{"compound": "PdFe", "space_group": "R3̄m", "system": "using the NiFe cell parameters", "lab value": "unstrained Fe0.5Pd0.5 (alloy, Fm-3m): saturation moment per atom 1.586 μB", "method": "r2SCAN", "total magnetic moment per atom [Bohr magnetons per atom]": 1.55}
{"compound": "LaYGa₂O₆", "space_group": "P4/mmm", "method": "MACE-MPA-0 (machine-learned potential)", "volume [Å³/atom]": 11.7}